DFT results

Fe2Co5Pt in R3m, Al substituting for Co (next to 6 Co and 6 Fe), 5% Al by PBEsol -> density of states within about 0.4 eV of the Fermi energy 1.178 states/eV per atom, spin polarization ratio near the Fermi energy -48.66 %, net μ_spin per cell 50.99 Bohr magnetons, maximum local spin moment 2.391 Bohr magnetons
tetragonal PtAu₂Cu₄ in I4/mmm, no. 139, neutral copper self-interstitial (Cuᵢ), 28-atom simulation cell by r2SCAN -> density of states within about 0.4 eV of the Fermi energy 0.307 states/eV per atom
tetragonal Zr₂Ni₂Li in P4/mbm, no. 127 by r2SCAN -> volume 17 Å3/atom
Al2B2P3As in P3m1, (11-20) surface, 8.8 Å film by PBEsol -> ionization potential (IP) 5.1 eV
RbKAuP in Amm2, Ge substituting for P (6-fold site), 1 in 8 by HSE06 -> computed width of the largest electronic gap close to EF 0.876 eV, computed ε(lowest unoccupied) − ε(highest occupied) 0.876 eV, net μ_spin per cell 1 Bohr magnetons, maximum local spin moment 0.237 Bohr magnetons
tetragonal Au₄Ag₄Sn in I4/mmm, no. 139, neutral gold monovacancy (V_Au), 27-atom cell, chemical potentials of the pure elements by PET-OMAD-S (machine-learned potential) -> defect formation enthalpy ΔHf 0.7 eV
ilmenite-type ZnTiO₃ in R3̄, no. 148, iridium replacing zinc (Ir_Zn), 1/14 substitution by r2SCAN -> net μ_spin per cell 1 Bohr magnetons, maximum local spin moment 0.114 Bohr magnetons
trigonal BaRuPtO₆ in P312, no. 149, (112̄0)-oriented surface, film thickness 5.3 Å by r2SCAN+rVV10 (remark: doubtful: it includes the strain energy of another functional's geometry) -> E_surf 0.9 J/m²
rhombohedral Hf₅S₈ in R3̄m, no. 166, selenium replacing sulfur (Se_S) (3-fold site), 1/16 substitution by vdW-DF-C09 (remark: doubtful: it includes the strain energy of another functional's geometry) -> substitution energy E_sub 0.9 eV
BaAgSi in P63/mmc, (11-20) surface, 6.6 Å film by MS0 -> density of states within about 0.2 eV of the Fermi energy 0.628 states/eV per atom
LiCuNb2Se6 in R3 by OFR2 (remark: doubtful: it includes the strain energy of another functional's geometry) -> CuNbSe₃–LiNbSe₃ mixing energy (R3̄ endmembers as reference) 5.460 meV/atom
TaMnRuGa in F-43m, neutral Mn-on-Ru antisite, 32-atom cell by r2SCAN -> density of states within about 0.4 eV of the Fermi energy 0.528 states/eV per atom, spin polarization ratio near the Fermi energy -76.61 %, net μ_spin per cell 8.899 Bohr magnetons, maximum local spin moment 3.165 Bohr magnetons
monoclinic ordered Sn₀.₂Ge₀.₈Te in Cm, no. 8, (010)-oriented surface, film thickness 8.4 Å by PBEsol -> E_surf 0.3 J/m²
orthorhombic Ti₂TaP in Cmcm, no. 63 by rev-vdW-DF2 (remark: doubtful: it includes the strain energy of another functional's geometry) -> ΔHf -0.8 eV/atom
hexagonal SrCuP in P6̄m2, no. 187, (112̄0)-oriented surface, film thickness 10.1 Å by r2SCAN -> ionization potential (IP) 3.2 eV
cubic BaRa₃Te₄ in Pm3̄m, no. 221 by PET-MAD-S 1.6 (machine-learned potential) -> volume 47 Å3/atom
MoCu in P4/mmm, (110) surface, 3.6 Å film by HISS -> density of states within about 0.2 eV of the Fermi energy 0.362 states/eV per atom
B20 RuGe in P2₁3, no. 198 by HISS+SOC -> computed width of the largest electronic gap close to EF 0.754 eV, computed ε(lowest unoccupied) − ε(highest occupied) 0.754 eV; vs measured: band gap = 0.15 eV (B20 cubic, ceramic, electrical resistivity)
hexagonal NbNi₂Al in P6₃/mmc, no. 194 by r2SCAN -> volume 13 Å3/atom
MnGa2S3Te in P1, neutral Ga-on-Te antisite, 35-atom cell, from the pure elements by SOGGA (remark: doubtful: it includes the strain energy of another functional's geometry) -> defect formation enthalpy ΔHf 1.8 eV
ZrV2Ga4 in I4/mmm, (101) surface, 12.0 Å film by r2SCAN -> workfunction 4.7 eV
low-temperature orthorhombic La₂CuO₄, iron replacing copper (Fe_Cu), 1/4 substitution by r2SCAN+rVV10 (remark: doubtful: it includes the strain energy of another functional's geometry) -> substitution energy E_sub -1.4 eV
tetragonal FrK₂NbO₄ in I4̄2m, no. 121, (100)-oriented surface, film thickness 13.0 Å by HSE06 -> mean distance to the closest neighbouring atom 2.193 Å, slab thickness d between the centres of the outermost atoms 11.46 Å, minimum interatomic distance 1.824 Å
FeB in Cmcm by PBEsol+DMFT -> max. long-lived d moment (PM state) 0.983 Bohr magnetons, maximum instantaneous local moment of a d shell 1.927 Bohr magnetons